AlB2-type TaB₂ [P6/mmm]
functional: PBEsol
near-Fermi-level density of states (DOS, window half-width ≈ 0.2 eV): 0.320 states/eV per atom
mean carrier speed at the Fermi energy: 8.924 10⁵ m/s
VRH shear modulus G: 210.4 GPa
VRH-averaged elastic modulus E: 517.7 GPa
elastic stiffness coefficient c11: 620.5 GPa
elastic stiffness coefficient c12: 159.8 GPa
measured: shear modulus 228 GPa (powder), Young's modulus 478 GPa (ceramic, 298 K, extrapolated to zero porosity)

Fe₄TeSeO₁₂ [Cmmm]
functional: r2SCAN
net spin moment: 0.64 Bohr magnetons per atom

NaAu3S2 [C2/m]
functional: PBE
average distance from the Na site to its 12 nearest neighbors: 3.423 Å

La₂CoO₄ [I4/mmm], -1.2% equibiaxial strain in (001)
functional: PBEsol
near-Fermi-level density of states (DOS, window half-width ≈ 0.2 eV): 0.360 states/eV per atom
electron spin polarization in an energy window around E_F: -69.19 %
maximum atom-resolved spin moment: 1.234 μB
E_strain: 3.034 meV per atom
average in-plane stress (tensile positive): -3.537 GPa
measured: unstrained La2CoO4 (Cmce): ordered moment 2.9 μB (for Co)

WVSi₂ [Pmm2], (010) in-plane biaxial strain of +3.6%, no out-of-plane cell relaxation
functional: PBEsol+SOC
near-Fermi-level density of states (DOS, window half-width ≈ 0.2 eV): 0.654 states/eV per atom
mean carrier speed at the Fermi energy: 3.127 10⁵ m/s

Ag3CuS2 [Ibam]
functional: PBE+D3(BJ)
remark: doubtful: it includes the strain energy of another functional's geometry
enthalpy of formation: -0.03 eV atom⁻¹

VF₂ [P4₂/mnm], -1% equibiaxial strain in (001)
functional: PBE
net spin moment: 1.00 Bohr magnetons per atom

MnAl [Pm-3m], at the lattice parameters of MnPt
functional: WC
net spin moment: 1.32 Bohr magnetons per atom